DFT results

Al2Ag2Te3S (C2, monoclinic)
functional: HSE06
Nv*K* for holes (HSE06): 1.1
hole mass mh along the lowest-mass direction with the HSE06 hybrid functional: 0.28 m₀
largest eigenvalue of the HSE06 hole effective mass tensor: 1.40 m₀
smallest HSE06 direct gap between the top two valence bands near the band edge: 0.13 eV
assured valence-band Fermi surface complexity factor Nv*K* from HSE06: 1.1
assured hole density-of-states effective mass (HSE06): 0.56 m₀

BaSe3 (P-421m, tetragonal)
functional: HSE06
computed minimum direct band gap: 1.99 eV
computed energy gap including spin-orbit interaction: 1.84 eV
experiment: smallest direct gap = 1.7 eV (powder, optical absorption edge), band gap = 1.6 eV (powder, optical absorption edge)

NiZrGe2(113) (P4/nmm, tetragonal)
functional: r²SCAN
γ_surf: 1.6 J m-2

W18VZn17N36 (P-3m1, trigonal)
functional: r²SCAN
net magnetization: 0.0 μ_B/atom

Ti4ZrN6 (Cmcm, orthorhombic), element: N
functional: r2SCAN, initial state alone
mean N 1s core-electron binding energy (CEBE) neglecting final-state effects: 396.39 eV
range of initial-state N 1s binding energies across sites: 1.08 eV

Pt2LaSrP2 (P63/mmc, hexagonal)
functional: r²SCAN
average volume per atom: 22 Å^3/atom

Y3C5 (P4/mmm, tetragonal)
functional: r²SCAN
surface energy for the energetically favored orientation and termination: 1.32 J m-2

Cs2TaNiTe4 (C2/c), (101) surface
functional: r2SCAN+rVV10
γ_surf: 0.3 J m-2

InCaI3 (Cmcm, orthorhombic)
functional: r2SCAN+rVV10
net magnetization: 0.0 μ_B/atom

PaSbO5 (Cmce)
functional: r²SCAN
net magnetization: 0.0 μ_B/atom

MnMgGe (P4/nmm, tetragonal)
functional: r²SCAN
average volume per atom: 18 Å^3/atom
experiment: volume = 17.14 Å³/atom (diffraction)

ScNaP2S6 (P-31c, trigonal)
functional: HSE06
computed E_gap: 3.5 eV

GaZr4C3 (P63/mmc, hexagonal)
functional: GGA-PBEsol
rigidity modulus: 122 GPa
Young's modulus: 296 GPa

Zn16Hf7ZrO32 (C2/m)
functional: r2SCANh
formation enthalpy: -2.5 eV/atom

layered perovskite MnRb2F4
functional: r2SCAN+U+rVV10
formation enthalpy: -3.0 eV/atom

V2Sr3O8 (R-3m, rhombohedral)
functional: r²SCAN
elongation of the Wulff polyhedron: 1
ECS flatness: 1.001
fraction of the Wulff shape covered by the predominant {hkl} family: 42 %
surface energy weighted by Wulff facet area fractions: 0.73 J m-2
formation energy at a particle size of 5 nm: -3.044 eV/atom
ECS sphericity: 0.95

half-Heusler LiInGe (F-43m), (110) surface
functional: r2SCAN+rVV10
vacuum work function: 3.8 eV

Bi2Ba3O8 (R-3m, rhombohedral)
functional: r²SCAN
ε∞ (r2SCAN): 4.03

ZnTi4N3 (P63/mmc)
functional: GGA-PBEsol
net magnetization: 0.0 μ_B/atom

C4S6 (P21/c, monoclinic)
functional: r2SCAN+rVV10
rigidity modulus: 7 GPa
Young's modulus: 18 GPa

MoPt2-type Pt2W
functional: GGA-PBEsol
incompressibility: 325 GPa

In2TeSe2 (I41md, tetragonal)
functional: HSE06
computed minimum direct band gap: 2.19 eV
computed energy gap including spin-orbit interaction: 2.02 eV

ZnGdCsTe3 (Cmcm, orthorhombic)
functional: r2SCAN+rVV10
formation enthalpy: -1.3 eV/atom

Ti3Se2S4 (P3m1, trigonal)
functional: r2SCAN+D4
average volume per atom: 20 Å^3/atom

Zn2Mo3N (P4132, cubic)
functional: r²SCAN
density ρ: 9.25 g cm⁻³
decomposition energy (negative if stable): 32 meV atom⁻¹
cohesive energy: 4.30 eV/atom
total DOS at the Fermi energy: 0.54 per eV per atom

Ti3Fe7O15 (Cc, monoclinic)
functional: r2SCAN+U
average volume per atom: 10 Å^3/atom

Nb2SrBa3O9(0001) (P63/m, hexagonal)
functional: r²SCAN
γ_surf: 0.8 J m-2

AlTi2N MAX phase(10-10)
functional: the study of adsorption in HSE06 (starting from r2SCAN's structures)
HSE06 adsorption energy of H: -0.87 eV
OH adsorption energy (HSE06): -1.775 eV
HSE06 adsorption energy of H relative to that of OH: 0.90 eV

MgCd3Te4 (P-43m)
functional: DD-r2SCANH with spin-orbit coupling
difference between the lowest direct and fundamental band gaps (E_dir − Eg) in DD-r2SCANH: 0.00 eV

InMgSm (P-62m, hexagonal)
functional: r²SCAN
formation enthalpy: -0.5 eV/atom

Zr3HfN2 (Amm2, orthorhombic)
functional: r2SCAN+rVV10
average volume per atom: 16 Å^3/atom

Ta6SnSb (Pm-3), (211) surface
functional: the study of adsorption in HSE06+D4 (starting from r2SCAN's structures)
hydrogen adsorption energy E_ads at the HSE06-D4 level: -1.08 eV
HSE06-D4 adsorption energy of OH: -1.83 eV
E_ads(H) − E_ads(OH) (HSE06+D4): 0.74 eV